Simulation summary

Task: estimate the r²SCAN result for the bismuth titanium oxide BiTi₂O₆ (P-31m, trigonal).
Answer: V/N 12 Å³ per atom

Task: estimate the an optimally tuned hybrid with spin-orbit coupling result for LaCd3As3 (Cmcm).
Answer: calculated band-gap energy 1.0 eV

Task: estimate the r²SCAN+rVV10 result for the calcium platinum silicide Ca₂Pt₂Si (C2/c, monoclinic).
Answer: V/N 20 Å³ per atom

Task: estimate the r²SCAN+rVV10 result for the (01-2) surface of cadmium bismuth antimonide Cd₃Bi₄Sb₂ (P-1, triclinic).
Answer: surface energy σ 0.5 J m⁻²

Q: What does r²SCAN+rVV10 give for In₅P₃S₃ (Pmm2, orthorhombic)?
A: The heat of formation is -0.5 eV atom⁻¹.

Q: What does r²SCAN give for a neutral Cu vacancy in Cu2GeS3 (Imm2)?
A: The vacancy-induced change in total magnetic moment is 0.00 μ_B.

Task: estimate the r²SCAN+rVV10 result for In₂SbSe (P4/mmm, tetragonal).
Answer: crystal elongation from the Wulff construction 1.18, flatness of the Wulff construction 1, largest {hkl} Wulff area fraction 60 %, weighted surface energy γ̄ (Wulff shape) 0.473 J m⁻², ΔEf (5 nm particle) -0.257 eV atom⁻¹ and Wulff shape sphericity Ψ 0.87

Q: What does r²SCAN+rVV10 give for ordered GeTe₀.₅Se₀.₅ (10-14) (R-3m, rhombohedral) (remark: the crystal distorts in a learned potential)?
A: The electron affinity (semilocal DFT) is 3.87 eV and the ionization potential (semilocal DFT) is 4.07 eV.

Q: What does r²SCAN give for the calcium lanthanum gallium oxide CaLaGa₃O₇ (P2₁, monoclinic) (remark: without LO-TO splitting)?
A: The maximum zone-center phonon frequency (no LO-TO splitting) is 786 cm⁻¹.

Task: estimate the HSE result for CuNbO₃F (P-1, triclinic).
Answer: calculated band-gap energy 4.0 eV

Task: estimate the HSE result for Ca3Sn2O7 (Cmc21).
Answer: calculated min. direct gap 4.48 eV

Q: What does r²SCAN+rVV10 give for YGeTe₃ (001) (P2₁/m, monoclinic)?
A: The work function φ is 5.6 eV.

Task: estimate the PBE0 result for La2Si3O9 (P63/m).
Answer: V/N 15 Å³ per atom

Q: What does r²SCAN give for MnSi35C36 (P3m1)?
A: The modulus of elasticity in shear is 177 GPa and the elastic modulus is 421 GPa.

As measured, TlCl2 (I41/a) has a density of 4.64 g/cm³ (scheelite type).
Q: What does r²SCAN+rVV10 give for TlCl2 (I41/a)?
A: The ρ is 4.99 g/cm^3, the energy above the lowest-energy combination of other phases is 12 meV atom⁻¹ and the cohesive energy (E_coh) is 2.70 eV atom⁻¹.

Task: estimate the r²SCAN result for CoSi₂₆C₂₇ (F-43m, cubic).
Answer: V/N 10 Å³ per atom

Q: What does r²SCAN give for the (10-11) surface of CaZn2As2 (P-3m1) (remark: on (10−11), next to As and Zn)?
A: The DFT-r2SCAN reaction barrier for H₂ dissociation from the adsorbed molecular precursor is 1.22 eV, the r²SCAN barrier height Eb for dissociative chemisorption of gaseous H₂ is 1.127 eV, the E_ads(dissociated H₂, adjacent fragments, r2SCAN) is 0.91 eV and the r2SCAN transition-state energy for H₂ dissociation is 1.13 eV.

Task: estimate the r²SCAN result for the (010) surface of silver sulfide Ag₂S (Cmcm, orthorhombic).
Answer: surface energy σ 0.3 J m⁻²

When CsAgTeS3 (β-KAgTeS3 type) is measured, the band gap is 2.4 eV.
Q: What does HSE give for CsAgTeS₃ (P2₁3, cubic)?
A: The calculated band-gap energy is 3.1 eV.

Q: What does r²SCAN+rVV10 give for the lanthanum germanide La₂Ge₅ (Cmmm, orthorhombic)?
A: The magnetization M is 0.0 μB/atom.

Q: What does r²SCAN give for intermetallic HfTiTc (Imma, orthorhombic)?
A: The crystal elongation from the Wulff construction is 1, the flatness of the Wulff construction is 1.02, the largest {hkl} Wulff area fraction is 31 %, the weighted surface energy γ̄ (Wulff shape) is 2.47 J m⁻², the ΔEf (5 nm particle) is -0.047 eV atom⁻¹ and the Wulff shape sphericity Ψ is 0.97.

Q: What does HSE give for Zn₃TeSe₂ (Cc, monoclinic)?
A: The calculated band-gap energy is 2.3 eV.

Task: estimate the r²SCAN result for the (21-34) surface of yttrium iridium oxide Y₃IrO₆ (R-3, rhombohedral).
Answer: surface energy σ 1.4 J m⁻²

Q: What does GGA-PBEsol give for tetragonal PtO (210)?
A: The work function φ is 5.7 eV.

Q: What does r²SCAN give for Bi₂Si₃O₉ (P6₃/m, hexagonal)?
A: The hole polaron level above the VBM is 1.60 eV and the hole self-trapping energy is 0.311 eV.

Q: What does r²SCAN give for the yttrium nickel phosphide Y₂Ni₁₂P₇ (P-6, hexagonal)?
A: The magnetization M is 0.0 μB/atom.

Measurements on KAuS (Cmcm) find a volume of 26.89 Å³/atom (diffraction).
Task: estimate the r²SCAN+rVV10 result for the potassium gold sulfide KAuS (Cmcm, orthorhombic).
Answer: V/N 26 Å³ per atom

In experiments on Ni3Si (Pm-3m), the Young's modulus is 139.3 GPa.
Task: estimate the r²SCAN result for the nickel silicide Ni₃Si (I4/mmm, tetragonal).
Answer: modulus of elasticity in shear 86 GPa and elastic modulus 230 GPa

In experiments on BaAl2O4 (P6322), the volume is 14.82 Å³/atom (diffraction).
Q: What does r²SCAN give for the barium aluminum oxide BaAl₂O₄ (Pnma, orthorhombic)?
A: The V/N is 12 Å³ per atom.

Task: estimate the r²SCAN result for the tungsten osmium boride W₂OsB₂ (Pnnm, orthorhombic).
Answer: bulk modulus B 365 GPa

Task: estimate the HSE result for AgAlGeSe₄ (I-4, tetragonal).
Answer: calculated min. direct gap 1.52 eV

Q: What does r²SCAN give for the potassium cerium sulfide KCeS₂ (R-3m, rhombohedral)?
A: The calculated min. direct gap is 0.91 eV and the calculated Eg (with SOC) is 0.85 eV.